crystal  symmetry  case  functional  remark  result  experimental value
cotunnite F2Sr  -  -  DFT-LDA  -  conduction-band effective mass 0.47 m_0  -
wurtzite ClCu  No. 186  -  PBE+D3(BJ)  -  mean atomic volume 19.2 Å3/atom  volume = 21.25 Å³/atom (diffraction)
ordered InP0.5As0.5  No. 156  +3% equibiaxial strain in (0001)  GGA-PBEsol  doubtful: differences from other cells or methods may come from unequal k-meshes, smearings or other settings; without LO-TO splitting  highest-frequency Γ mode without LO–TO splitting 311 1/cm  -
CNZr3  No. 161  -  LDA (VWN)  -  density of states N(E) averaged over approximately EF ± 0.2 eV 0.746 states/eV per atom  -
M'-O4TaY  No. 13  -  GGA-PBEsol  -  heat of formation -3.37 eV/atom  formation enthalpy = -2067 kJ/mol (M' monoclinic, powder, 298 K, oxide melt solution calorimetry with literature oxide enthalpies)
Ge7C  P3m1  -0.8% biaxial strain in the (0001) plane  GGA-PBEsol  -  mean atomic volume 19.8 Å3/atom  -
KMn2O3Rb  No. 166  under 3 GPa pressure  r²SCAN  -  mean atomic volume 20.6 Å3/atom  -
YRh5  P6/mmm  -  DFT-LDA  -  density of states N(E) averaged over approximately EF ± 0.2 eV 1.246 states/eV per atom  -
Co7Pd6Pt  No. 123  -  GGA-PBE  -  magnetic moment per atom 1.12 μB/atom  -
Au3IrN  No. 221  -  SevenNet-0 (machine-learned potential)  -  polycrystalline shear modulus in the Voigt-Reuss-Hill approximation 2.53 GPa; Young's modulus (Voigt–Reuss–Hill average) 7.55 GPa; single-crystal elastic constant C11 209.5 GPa; single-crystal elastic constant C12 190.8 GPa; single-crystal elastic constant C44 0.59 GPa; Hill-averaged Poisson ratio 0.494  -
Si2CSn  Pmm2  at 10 GPa  optB88-vdW  -  mean atomic volume 16.4 Å3/atom  -
B2 GaNi  -  -  DFT-LDA  doubtful: it includes the strain energy of another functional's geometry  heat of formation -0.36 eV/atom  formation enthalpy = -91 kJ/mol (B2)